Calculated properties

Formula & Space group & System & experiment & Functional & Remark & Theoretical E$_{gap}$ [eV] \\
\hline
NbTaAl$_{10}$ & R$\bar{3}$ & - & - & TPSS & - & 0.00 \\
SrH2 & Fm-3m & - & - & DFT (PBE) & - & 0.89 \\
Ga$_3$AlP$_4$ & Amm2 & under biaxial strain of -0.75% in the (001) plane & - & GW (G₀W₀@PBE) & - & 2.10 \\
GeSi3 & Imm2 & +1.5% biaxial strain in the (010) plane, other dimensions held & - & PBE0@PBE & - & 1.49 \\
InAl$_4$Sb$_5$ & Cm & in the unit cell of InGa$_4$Sb$_5$ & - & DFT (PBEsol) & - & 1.02 \\
Ba2FeNbO6 & P4/mmm & +3% uniaxial strain along [100] & - & DFT (PBE) & not the ground state & 0.00 \\
TiCoSi$_4$ & Amm2 & - & - & DFT-LDA & - & 0.00 \\
Ge$_2$Sb$_2$Se$_5$ & Cm & under biaxial strain of -0.8% in the (010) plane & - & LAK & doubtful: the gap is so narrow that the bands may be crossed or inverted & 0.07 \\
Cd5OSe4 & I4/mmm & - & - & DFT (PBEsol) & - & 0.00 \\
Zr$_6$CB$_5$ & C2/m & in the unit cell of Zr$_6$CN$_5$ & - & DFT (PBE) & - & 0.00 \\
Hg$_3$Zn$_3$SeTe$_5$ & P3m1 & under biaxial strain of +0.5% in the (0001) plane & - & MS2 & - & 0.00 \\
CsCl-type ruthenium monosilicide & - & [001]–[110] shear strain: +2.4% & unstrained RuSi (P213): band gap 0.26 eV (electrical transport) & DFT-LDA & - & 0.00 \\
Sr$_2$TiSnO$_6$ & I4/m & - & - & DFT-LDA & - & 3.03 \\
MnTiO$_2$Br$_2$ & Pmm2 & under uniaxial strain of -1% in the [100] direction & - & DFT-LDA & - & 0.00 \\
WMo2ReS8 & P-6m2 & +3% uniaxial strain along [11-20], other dimensions held & - & PBE+D3(BJ) & - & 0.00 \\
hexagonal tungstic oxide & P6/mmm & under uniaxial strain of -1.6% in the [0001] direction & WO3 (P6/mmm): band gap 2.81 eV (nanostructure, UV-vis diffuse reflectance) & DFT (PBEsol) & - & 0.61 \\